Computed values

When the (100) surface of HfNb4N5 in I4/m (14.1 Å film) is calculated with rev-vdW-DF2 (remark: doubtful: it includes the strain energy of another functional's geometry), the E_surf is 2.08 J m⁻².
We ran PET-OMat-S (machine-learned potential) on CaSc4Ga5 in P4/mmm, #123 and found that its average volume per atom is 20.0 Å³/atom.
We ran DFT (r2SCAN) on a neutral O interstitial in Na4TiO4 in P-1 (36-atom cell, from the pure elements) and found that its defect formation enthalpy ΔH_f is 0.21 eV.
When the (010) surface of Sc2HfPd3Ge3 in Amm2 (11.6 Å film) is calculated with DFT-PBEsol, the electronic DOS in a window of about ±0.2 eV centered on the Fermi energy is 0.526 states/eV per atom.
We ran optB88-vdW on neutral V_N (next to 3 Al and 1 Ga) in GaAl2N2As in P1, #1 (periodic cell with 24 atoms) and found that its electronic DOS in a window of about ±0.4 eV centered on the Fermi energy is 0.145 states/eV per atom.
When a neutral Cl vacancy in a sheet of AsSeCl (36-atom cell) is calculated with HSEsol (remark: doubtful), the EA is 4.97 eV.
We ran HSE06+D3(BJ) on Na_Ga in beta-GaS in P6_3/mmc, #194 (substituted fraction x = 1/16) and found that its calculated widest gap in the density of states around E_F is 1.132 eV and its calculated energy separation between the highest filled and lowest empty states is 1.132 eV. Experimentally, undoped GaS (P63/mmc) has a band gap of 2.5 eV.
When La3NOS2(100) in C2/m, #12 (7.8 Å thin film) is calculated with hybrid DFT (HSE06), the valence band maximum below the vacuum level is 4.38 eV.
We ran DFT (r2SCAN) on Bi_Te in NaGaTe2 in I-42d, #122 (substituted fraction x = 1/16) and found that its lattice constant a is 7.227 Å, its unit cell dimension c is 10.32 Å, its doped-site bond distance d_avg, averaged over the 2 nearest neighbours is 2.719 Å and its lattice volume change on a per-atom basis is -0.151 %.
When a neutral Co vacancy in RuCo2Cu in P4/mmm (32-atom cell, from the pure elements) is calculated with r2SCAN+rVV10, the defect formation enthalpy ΔH_f is 1.99 eV.
We ran MACE-MPA-0 (machine-learned potential) on Pb_Al in ScIn2AlN4 in R3m, #160 (substituted fraction x = 1/4) and found that its energy of substitution is 5.22 eV.
We ran r2SCAN+SOC on Si_Ga in InGeGaTe3 in P3m1, #156 (substituted fraction x = 1/4) (remark: doubtful: it includes the strain energy of another functional's geometry) and found that its energy of substitution is 0.96 eV.
We ran r2SCAN+rVV10 on Ru_Co in BaCoGa6 in P4/mmm, #123 (substituted fraction x = 1/4) and found that its electronic DOS in a window of about ±0.4 eV centered on the Fermi energy is 0.471 states/eV per atom.
When Bi3InSe6(110) in Cmc2_1, #36 (8.9 Å thin film) is calculated with hybrid DFT (HSE06), the calculated VBM–CBM gap is 1.83 eV. Experimentally, Bi1.5In0.5Se3 (alloy, R-3m) has a band gap of 0.6 eV (film, optical).
When Ti8Ag4Al19Fe in I4/mmm is calculated with DFT (r2SCAN), the lattice constant a is 8.014 Å and the unit cell dimension c is 15.58 Å.
When the (001) surface of SrMgGe in Pnma (12.7 Å film) is calculated with hybrid DFT (HSE06), the average nearest-neighbor distance is 2.885 Å, the slab thickness d between the centres of the outermost atoms is 11.89 Å and the shortest interatomic distance is 2.688 Å.